First-principles data

## MnIr3 (Pm-3m)
PBEsol+DMFT results
largest lasting moment of a d shell in the paramagnet: 1.687 μB
largest instantaneous moment of a d shell: 2.593 μB
mass enhancement of the quasiparticles: 2.363

## Hf2MnNi2 (Immm)
BEEF-vdW results
volume: 15.8 Å³ per atom

## Si2Zn4Zr3 (P-62m)
r²SCAN results
density of states within about 0.2 eV of the Fermi level: 0.641 states/eV per atom
shear modulus (Hill average): 47.59 GPa
Young's modulus (Hill average): 126.8 GPa
elastic constant C11: 153.2 GPa
elastic constant C12: 100.5 GPa
elastic constant C13: 113.6 GPa

## C18H16N2O4 (P-1), at 4.5 GPa
EV93 results
hole mass (harmonic mean over directions): 4.608 m_e

## YCuPb (P63/mmc)
HSE06 results
energy of formation: -0.52 eV per atom

## Pt2S2SeTe (Cm)
rev-vdW-DF2 results
volume: 20.1 Å³ per atom

## C12H14N4O6Zn (P-1), under 2 GPa
rVV10 results
remark: without LO-TO splitting
top optical phonon: 3267 cm⁻¹

## GdBi2O4Cl (P4/mmm), -3% biaxial strain in the (001) plane
PBE0 results
calculated band gap: 3.41 eV
measured: unstrained GdBi2O4Cl (P4/mmm): band gap = 2.34 eV (powder, diffuse reflectance)

## Ta5VPtSb (Pmm2)
rev-vdW-DF2 results
density of states within about 0.2 eV of the Fermi level: 1.284 states/eV per atom
spin polarisation near the Fermi level: 1.93 %
largest spin moment on one atom: 0.675 μB

## In3P2Sb (P31m)
PET-OMAD-S (machine-learned potential) results
elastic constant C44: 21.29 GPa
Poisson's ratio (Hill average): 0.305
Vickers hardness (empirical estimate): 3.669 GPa
longitudinal speed of sound in a polycrystal: 4.088 km/s
transverse speed of sound in a polycrystal: 2.164 km/s
elastic Debye temperature: 236.7 K

## Cu2ZnSnS4 (C2)
PBEsol results
energy relative to the I-42m order: -2.616 meV/atom

## HfInPd2 (P4/mmm)
MACE-MPA-0 (machine-learned potential) results
lowest optical phonon at the zone centre (negative if imaginary): 71.95 cm⁻¹

## HgLi2S3SeSi (Cm)
MACE-MPA-0 (machine-learned potential) results
volume: 22.0 Å³ per atom

## MgPb2Sn2Se5 (R3m)
PET-OMAD-S (machine-learned potential) results
remark: without LO-TO splitting
top optical phonon: 232 cm⁻¹

## AuPb (P63/mmc)
HSE06 results
elastic Debye temperature: 125.8 K

## CsCl-type FeRh
LDA results
elastic constant C12: 178.8 GPa
elastic constant C44: 114.2 GPa
largest spin moment on one atom: 2.945 μB
Poisson's ratio (Hill average): 0.338
longitudinal speed of sound in a polycrystal: 5.393 km/s
transverse speed of sound in a polycrystal: 2.668 km/s
measured: ordered moment = 3 μB (CsCl structure, for Fe, neutron scattering)

## alpha-PbO2-type O2Sn (Pbcn), uniaxial strain ε = -2.4% along [001]
HSE06 results
volume: 11.7 Å³ per atom
measured: unstrained O2Sn (P42/mnm): volume = 11.92 Å³/atom (diffraction)

## Hg2PbSSe2 (Cmc2_1)
HSE06 results
calculated smallest direct gap: 2.109 eV
hole mass (harmonic mean over directions): 0.763 m_e

## AlB2-type B2Ta (P6/mmm), uniaxial strain ε = +1.2% along [11-20]
r²SCAN results
lowest optical phonon at the zone centre (negative if imaginary): 387.8 cm⁻¹

## Cu4Zr2Te5S (Cm), +4.5% biaxial strain in the (001) plane, other dimensions held
PBEsol results
energy relative to the unstrained cell: 33.64 meV/atom
mean in-plane stress, positive in tension: 4.756 GPa

## Al5IrTa2 (C2/m)
HSE06 results
volume: 15.8 Å³ per atom

## AuSn4InSb4 (P2), at 4.5 GPa
PBEsol results
volume: 24.8 Å³ per atom

## HfMo2N4V (P3m1), +1% biaxial strain parallel to (0001)
r²SCAN results
strain normal to the (0001) plane: -0.582 %

## Bi3S9Sb2Sc (P3m1)
vdW-DF-C09 results
mean electron mass: 0.25 electron masses